With BLYP, we obtain for Co2OS [P-6m2, No. 187] (at 2.5 gigapascals) (remark: doubtful) a density of states N(E) averaged over approximately E_F ± 0.2 eV of 0.781 states/eV per atom.

Calculations on fcc Au with SCAN yield a density of states N(E) averaged over approximately E_F ± 0.2 eV of 0.276 states/eV per atom and an average electron speed at the Fermi level of 13.91 10⁵ m/s.

With DFT-r2SCAN, we obtain for FeNi3 [Fm-3m, No. 225] (remark: doubtful) a density of states N(E) averaged over approximately E_F ± 0.2 eV of 1.012 states/eV per atom and a near-E_F spin polarization of -68.62 %.

With DFT-r2SCAN, we obtain for TlZr3 [Pm-3n, No. 223] a density of states N(E) averaged over approximately E_F ± 0.2 eV of 0.911 states/eV per atom.

With DFT-PBE, we obtain for L10 FeNi a density of states N(E) averaged over approximately E_F ± 0.2 eV of 0.637 states/eV per atom, an average electron speed at the Fermi level of 4.658 10⁵ m/s, a near-E_F spin polarization of -45.74 % and a largest on-site spin moment of 2.632 μB. Experiment gives FeNi (alloy, Fm-3m) an ordered moment of 2.6 μB (for Fe, neutron diffuse scattering).

With DFT (LDA), we obtain for Au3Li [I4/mmm, No. 139] a density of states N(E) averaged over approximately E_F ± 0.2 eV of 0.227 states/eV per atom and an average electron speed at the Fermi level of 10.96 10⁵ m/s.

Calculations on Ni3Pt [Cmmm, No. 65] (+1.5% [010]/[100] shear strain) with DFT-PBEsol yield a density of states N(E) averaged over approximately E_F ± 0.2 eV of 1.598 states/eV per atom, a near-E_F spin polarization of -67.78 %, a largest on-site spin moment of 0.755 μB, an elastic strain energy of 1.181 meV per atom and a stress in shear of 2.143 GPa.

Calculations on C2N2Ti3V [R3m, No. 160] (under biaxial strain of -4.5% in the (0001) plane) with DFT-PBEsol yield a density of states N(E) averaged over approximately E_F ± 0.2 eV of 0.386 states/eV per atom, an elastic strain energy of 77.43 meV per atom and an average in-plane stress (tensile positive) of -30.87 GPa.

With DFT (LDA), we obtain for GaInLiPt [F-43m, No. 216] (using the LiPtAgGa cell parameters) a density of states N(E) averaged over approximately E_F ± 0.2 eV of 0.239 states/eV per atom and an average electron speed at the Fermi level of 10.49 10⁵ m/s.

With r²SCAN+rVV10, we obtain for Nb2Cr2CN [P4mm] a density of states N(E) averaged over approximately E_F ± 0.2 eV of 0.414 states/eV per atom.

With PBE+D2, we obtain for NiO3Sc [P4mm, No. 99] (at 4.5 gigapascals) a density of states N(E) averaged over approximately E_F ± 0.2 eV of 0.275 states/eV per atom.

Calculations on AgMo [Cmmm, No. 65] (under uniaxial strain of -1.5% in the [100] direction) with DFT-PBE yield a density of states N(E) averaged over approximately E_F ± 0.2 eV of 0.665 states/eV per atom and an average electron speed at the Fermi level of 5.654 10⁵ m/s.